Computed values

compound	symmetry	system	theory	result	experiment
FH2MgRb	P4/mmm	-	DD-RSH-CAM	calculated E_g 5.5 eV	-
CoPd5	Cmmm	-	PET-OMat-S (machine-learned potential)	mean atomic volume 15 Å3/atom	-
C2ClFLa2P4	Pm	-	PET-MAD-S 1.6 (machine-learned potential)	wavenumber of the lowest-lying optical phonon at the Brillouin zone centre (negative if imaginary) 57.56 cm⁻¹	-
ordered Hf0.25Zr0.75O2	I-42m	-	PBEsol	compression modulus 194 GPa	-
zirconium ditelluride	R-3m	-0.5% isotropic strain within the (0001) plane	r2SCAN+D3(BJ)	electronic DOS in a window of about ±0.2 eV centered on the Fermi energy 0.226 states/eV per atom; average v_F 4.486 10⁵ m/s; strain-induced change in total energy 0.510 meV/atom; ⟨σ_∥⟩ (tension positive) -0.424 GPa	-
MoSi2Ta2Zr	Cm	-	r2SCAN	formation energy -0.5 eV/atom	-
ordered Cd0.4Hg0.6S0.6Se0.4	Imm2	-	Stillinger-Weber (force field)	wavenumber of the lowest-lying optical phonon at the Brillouin zone centre (negative if imaginary) 43.69 cm⁻¹	-
Ba3In2O6	I4/mmm	-2% isotropic strain within the (110) plane	M08-SO	calculated E_g 4.3 eV	unstrained Ba3In2O6 (tetragonal, I4/mmm): band gap = 2.8 eV (powder)
delta′-NbN	P63/mmc	at 10 GPa	PBEsol	compression modulus 385 GPa	NbN (hexagonal epsilon-NbN, P63/mmc) at ambient pressure: bulk modulus = 373.3 GPa (ceramic, 300 K, ultrasonic interferometry)
ordered Cd0.25Hg0.75Se	R3m	pressure: 0.5 GPa	PBEsol	mean atomic volume 28 Å3/atom	-
Br3Cl3K2Te	Cm	-	HSE06	calculated min. direct gap 3.351 eV; hole eff. mass (directional harmonic avg.) 2.168 m_0	-
AlSiTi	P3_212	-	r2SCAN	ρ 3.743 g cm⁻³; average nearest-neighbor distance 2.611 Å; a-axis length 4.879 Å; unit-cell parameter c 6.647 Å; mean distance d_avg of the 12 nearest atoms from the Ti site 2.827 Å	-